| crystal | symmetry | case | method | remark | theoretical smallest direct gap [eV] | measured |
|---|---|---|---|---|---|---|
| yttrium thallium selenide YTlSe2 | R-3m | - | HSE06@PBE | - | 2.540 | - |
| cesium zinc chloride CsZnCl3 | Pm-3m | - | GW (G0W0 from PBE) | - | 3.326 | - |
| sodium tantalum nitride NaTaN2 | R-3m | - | DFT-LDA | - | 1.805 | - |
| BN | Fmm2 | under 2 GPa pressure | rev-vdW-DF2 | - | 4.485 | BN (hexagonal (layered), P63/mmc): smallest direct gap = 6.42 eV (film, 300 K, photocurrent excitation spectroscopy) |
| ordered Ga0.5Al0.5N | R3m | - | HSE06@PBE | - | 4.028 | - |
| antifluorite Rb2Se | - | - | MS2 | - | 2.550 | - |
| rock-salt CaS | - | - | GW (G0W0 from LDA) | - | 5.012 | smallest direct gap = 5.3 eV |
| potassium tin arsenide KSnAs | P63mc | - | DFT-LDA | - | 0.463 | - |
| Al3PAs2 | I-4m2 | - | GW (G0W0 from PBEsol) | - | 2.450 | - |
| Al3NAs2 | I-4m2 | on the lattice of Ga3NAs2 | GGA-PBE | doubtful: the gap is so narrow that the bands may be crossed or inverted | 0.037 | - |
| InScN2 | P-4m2 | on the lattice of InGaN2 | B3LYP | - | 3.887 | - |
| ordered AlAs0.5Sb0.5 | P-4m2 | - | PBE0 | - | 1.966 | - |
| ScAgSe2 | P-3m1 | - | B3LYP | - | 2.220 | - |
| NaCl-type SrO | - | (001) in-plane biaxial strain of -3%, no out-of-plane cell relaxation | revPBE | - | 3.275 | SrO (Fm-3m): smallest direct gap = 5.79 eV (at X, at an unstated temperature, by optical measurements, on a single crystal) |
| rosiaite (PbSb2O6) | - | - | PBE0@PBE | - | 4.242 | - |
| antifluorite Li2S | Fm-3m | strained +4.5% in shear between [110] and [001] | HSE | - | 5.331 | - |
| fluorite CdF2 | Fm-3m | under 6 GPa pressure | PBE0@PBE | - | 6.562 | CdF2 (Fm-3m) at ambient pressure: smallest direct gap = 8.7 eV |
| rutile SnO2 | - | +2.25% biaxial strain parallel to (001) | HSE06@PBE | - | 2.528 | unstrained SnO2 (P42/mnm): band gap = 3.5 eV (approximate) |
| tetragonal BaO2 | - | - | PBE+D3 | - | 2.279 | - |
| hexagonal Na3P | P63/mmc | - | HSE06@PBE | - | 1.153 | - |
| cubic LiI | - | - | PBE0 | - | 6.141 | band gap = 6.1 eV (NaCl structure) |
| stannite Cu2CdSiTe4 | - | - | DFT-LDA | - | 0.340 | - |
| fluorite CaF2 | - | +2% biaxial strain parallel to (111) | HSE06@PBE | - | 9.633 | unstrained CaF2 (fluorite, Fm-3m): smallest direct gap = 11.7 eV (single crystal, Γ15-Γ1 interband transition, above exciton peak, reflection spectra) |
| B2AsSb | P-4m2 | +3.6% biaxial strain parallel to (001) | HSE06@PBE | - | 0.855 | - |
| cubic BAs | F-43m | under 5 GPa pressure | GLLB-SC | - | 3.888 | BAs (F-43m) at ambient pressure: smallest direct gap = 4.12 eV (298 K, ellipsometry) |
| rock-salt BaTe | Fm-3m | +2% biaxial strain in the (110) plane | GGA-PBEsol | - | 1.734 | - |
| cadmium mercury sulfide Cd2HgS3 | I-4m2 | - | GGA-PBEsol | - | 0.438 | - |
| zinc telluride ZnTe | - | - | r²SCAN | - | 1.848 | band gap = 2.39 eV (2 K) |
| indium aluminum nitride In2AlN3 | P-3m1 | strained +4.5% in shear between [0001] and [11-20] | WC | - | 1.191 | - |
| zinc-blende GaAs | F-43m | +2.4% uniaxial strain along [110], other dimensions held | GW (G0W0 from PBE) | - | 0.818 | unstrained GaAs (cubic, F-43m): band gap = 1.35 eV |
| C | Fd-3m | at 3 GPa | r²SCAN | - | 5.861 | C (diamond, Fd-3m) at ambient pressure: smallest direct gap = 7.3 eV (Γ25'v to Γ15c) |
| potassium zinc arsenide KZnAs | P63/mmc | uniaxial [0001] strain of +1.5%, laterally clamped | PW91 | - | 0.377 | - |